DFT results

Crystal & Symmetry & Case & Theory & Remark & Result & lab value \\
\hline
MgAgN & Pnma & [100] axis strained uniaxially by -0.8% & PBEsol & - & cell length a 7.538 angstrom; b lattice parameter 3.583 angstrom; c lattice constant 5.728 angstrom; density 6.276 g/cc; avg. NN distance r$_{NN}$ 2.239 angstrom; distance from magnesium to the closest atom in its first coordination shell 2.199 angstrom & - \\
HfMoN$_2$ & P$\bar{6}$m2 & - & r²SCAN & - & cell length a 2.947 angstrom; c lattice constant 5.798 angstrom; density 11.52 g/cc; avg. NN distance r$_{NN}$ 2.202 angstrom; distance from hafnium to the closest atom in its first coordination shell 2.307 angstrom; longest Hf bond length in the first coordination shell 2.307 angstrom & - \\
HgV$_2$P$_4$O$_{14}$ & P$\bar{1}$ & - & PBE+U & - & cell length a 4.954 angstrom; b lattice parameter 6.973 angstrom; c lattice constant 8.305 angstrom & a = 4.848, b = 6.892, c = 8.077 Å (single crystal, single-crystal X-ray diffraction, on the paper's own axes) \\
Fe$_3$Co$_6$InAl$_2$ & Immm & -3.6% (001) biaxial strain & PBEsol & - & cell length a 3.883 angstrom; b lattice parameter 5.540 angstrom; c lattice constant 12.40 angstrom; density 8.592 g/cc; avg. NN distance r$_{NN}$ 2.372 angstrom; distance from indium to the closest atom in its first coordination shell 2.444 angstrom & - \\
nickeline (NiAs) & P63/mmc & - & PBE & - & cell length a 3.647 angstrom; c lattice constant 5.047 angstrom; density 7.632 g/cc; avg. NN distance r$_{NN}$ 2.455 angstrom; distance from nickel to the closest atom in its first coordination shell 2.455 angstrom; longest Ni bond length in the first coordination shell 2.523 angstrom & a = 3.6, c = 5 Å (NiAs type), density = 7.72 g/cm³ (hexagonal) \\
Zr$_2$TiSnS$_8$ & C2/m & ordered, space group C2/m, 67% unlike pairs & PBE & - & cell length a 12.40 angstrom; b lattice parameter 7.396 angstrom; c lattice constant 7.278 angstrom; density 3.602 g/cc; avg. NN distance r$_{NN}$ 2.512 angstrom & - \\
In3GaSbP3 & R3m & -1% biaxial strain in the (0001) plane & LDA & - & cell length a 8.216 angstrom; c lattice constant 10.30 angstrom; density 5.200 g/cc; avg. NN distance r$_{NN}$ 2.461 angstrom; distance from antimony to the closest atom in its first coordination shell 2.573 angstrom; longest Sb bond length in the first coordination shell 2.694 angstrom & - \\
iron selenide & P4/nmm & - & rev-vdW-DF2 & doubtful & cell length a 3.643 angstrom; c lattice constant 5.472 angstrom; density 6.166 g/cc; avg. NN distance r$_{NN}$ 2.300 angstrom; distance from selenium to the closest atom in its first coordination shell 2.300 angstrom; longest Se bond length in the first coordination shell 2.300 angstrom & a = 3.78, c = 5.53 Å (B10), density = 6.7 g/cm³ (300 K) \\